1. Cd2MgZnS2Se2 [No. 6]: DFT-PBEsol volume 24 Å³/atom
2. K2NbAsO6 [No. 225]: DFT-r2SCAN volume 11 Å³/atom
3. intermetallic Hf2FeCu [No. 225]: DFT-HSE06 volume 17 Å³/atom
4. B2 PdCu [No. 221]: vdW-DF-cx volume 13 Å³/atom [lab value: volume = 13.34 Å³/atom (diffraction)]
5. copper: rSCAN volume 12 Å³/atom [lab value: volume = 11.49 Å³/atom (180 K, diffraction)]
6. intermetallic PtAu2 [No. 164]: vdW-DF3-opt1 volume 17 Å³/atom
7. ZrMo3C2N2 [Pmmm]: DFT-r2SCAN volume 11 Å³/atom
8. potassium manganese sulfide (KMnS2) [No. 119]: PET-OMat-S (machine-learned potential) (remark: not the ground state) volume 23 Å³/atom
9. barium silver arsenide (BaAg2As2) [No. 123]: DFT-r2SCAN volume 24 Å³/atom [lab value: BaAg2As2 (I4/mmm): volume = 23.02 Å³/atom (295 K, diffraction)]
10. intermetallic LaBi2 [No. 62]: DFT-PBEsol volume 31 Å³/atom
11. BaSrTiSeS3 [No. 4]: DFT-HSE06 (remark: doubtful: two programs disagree under PBEsol) volume 28 Å³/atom
12. Ga3In2As4Sb [No. 8]: DFT-HSE06 volume 26 Å³/atom